Nb4AlC3 (P63/mmc)
functional: r2SCAN
volume per atom: 13 Å^3/atom

RbNaTa₂O₆ (Amm2, no. 38)
functional: r²SCAN+rVV10
volume per atom: 13 Å^3/atom

Zn₃Mo₂O₉ (P2₁/m, no. 11)
functional: r2SCAN
volume per atom: 15 Å^3/atom
measured: volume = 14.68 Å³/atom (diffraction)

Sc2V3O8 (C2/m)
functional: r2SCAN
volume per atom: 11 Å^3/atom